When a 2D sheet of CuF2 is calculated with RPBE+D3, the calculated band gap is 0.0 eV.
As measured, ZnIn2Te4 (I-4) has a band gap of 1.4 eV (roughly, a direct gap, at an unstated temperature, by optical absorption). We ran HSE06@PBE on ZnIn2Te4 (I-4) and found that its calculated band gap is 1.6 eV.
When a 2D sheet of GeSSe is calculated with revPBE (remark: doubtful: the gap is so narrow that the bands may be crossed or inverted), the calculated band gap is 0.1 eV.
When ordered AgCl0.25I0.75 (P3m1) (sheared by +4.5% between the [1-100] and [0001] axes) is calculated with HSE06@PBE, the calculated band gap is 2.0 eV.